DFT results

compound  space group  case  functional  remark  result  measured
HfSeTe  P2/m, #10  -  PBE+D3(BJ)  -  V/N 26.6 Å³ per atom  -
MgO  Fm-3m, #225  -  GW (G₀W₀@LDA)  -  theoretical minimum direct energy gap 7.186 eV  band gap = 7.8 eV
La2ScAlO6  I4/m  +2% uniaxial strain along [100]  DFT (PBEsol)  -  me* 0.69 mₑ  -
SnSi5Ge6  Pm  +1.6% uniaxial strain along [100], other dimensions held  DFT (r2SCAN)  -  theoretical bandgap 0.45 eV  -
ordered In0.25Sc0.75N  I4/mmm, #139  on the lattice of YSc3N4  DFT (PBEsol)  -  me* 0.30 mₑ  -
MgZnO2  P3m1  +2% biaxial strain in the (0001) plane  DFT (PBE)  -  wavenumber of the lowest-lying optical phonon at the Brillouin zone centre (negative if imaginary) 136.8 cm⁻¹; mean electronic dielectric constant ε∞ 3.826; static refractive index n(0) averaged over directions 1.956  -
wurtzite BeO  -  +0.8% biaxial strain in the (10-10) plane  MACE-MPA-0 (machine-learned potential)  without LO-TO splitting  highest-frequency Γ mode without LO–TO splitting 849 cm⁻¹  unstrained BeO (bromellite, P63mc): highest zone-centre phonon = 1097 cm⁻¹ (Raman)
CaO9Sr2Ti3  P4/mmm, #123  at 6 GPa  DFT (PBEsol)  -  me* 0.52 mₑ  -
N3NbTiW  Pm, #6  -  DFT (r2SCAN)  -  formation energy per atom -1.25 eV per atom  -
CdSnO3  R32  -  DFT (r2SCAN)  doubtful  hole conductivity effective mass (directional harmonic mean) 1.740 mₑ  -
Fe9Mo3Nd  Imm2, #44  -  DFT (PBE)  -  formation energy per atom 0.03 eV per atom  -
CoCu2Pt3  P3m1, #156  -4.5% biaxial strain in the (11-20) plane, other dimensions held  DFT (PBEsol)  -  total magnetic moment per atom 0.36 μB per atom  -